Computed values

We ran PET-MAD-S 1.6 (machine-learned potential) on WZ gallium monoarsenide (-0.75% [11-20] uniaxial strain) (remark: without LO-TO splitting) and found that its top zone-centre optical mode is 262 cm⁻¹. Experiment gives GaAs (P63mc) a highest zone-centre phonon of 267 cm⁻¹ (nanostructure, Raman scattering at room temperature).
When GaIn3Se3S [P3m1] (at 1 GPa) is calculated with PET-OMAD-S+D3(BJ) (machine-learned potential) (remark: without LO-TO splitting), the top zone-centre optical mode is 290 cm⁻¹.